Calculations on monoclinic TlBaSrYCu2O7 (space group Pm, #6) with r²SCAN+U yield a calculated E_g of 1.03 eV.
Calculations on tetragonal Ba3PbF8 (space group I4/mmm, #139) with DFT-HSE06 yield a calculated E_g of 6.91 eV.
With GW (G0W0@r²SCAN), we obtain for orthorhombic MgCdTe2 (space group Pmc2_1, #26) a calculated E_g of 2.89 eV.
With DFT-HSE06, we obtain for β-Mg2SiO4 a calculated E_g of 6.63 eV. Experiment gives Mg2SiO4 (Pnma) an optical gap of 8.4 eV (optical absorption and reflectivity).
Calculations on tetragonal Sr2TiPt4Ge3 (space group P-4m2, #115) with DFT-r2SCAN yield a calculated E_g of 0.00 eV.
Calculations on hexagonal CaYPd4Al2 (space group P-6m2, #187) with DFT-r2SCAN yield a calculated E_g of 0.00 eV.
Calculations on monoclinic C10H10O6 (space group C2/c, #15) with DFT-HSE06 yield a calculated E_g of 3.02 eV.
Calculations on monoclinic Sr2Ca3LaTe6 (space group C2/m, #12) with r²SCAN+rVV10 yield a calculated E_g of 0.00 eV.
Calculations on orthorhombic LiNdTi2O6 (space group Pmc2_1, #26) with DFT-HSE06 (remark: 4f levels left out) yield a calculated E_g of 4.72 eV.
With GW (G0W0@r²SCAN), we obtain for rhombohedral TbH2Br (space group R-3m, #166) (remark: 4f levels left out) a calculated E_g of 3.30 eV.
Calculations on La2MnScS6 (space group P21/c) with DFT-HSE06 yield a calculated E_g of 0.81 eV.
With DFT-HSE06, we obtain for CsNaRhCl6 (space group P312) a calculated E_g of 1.36 eV.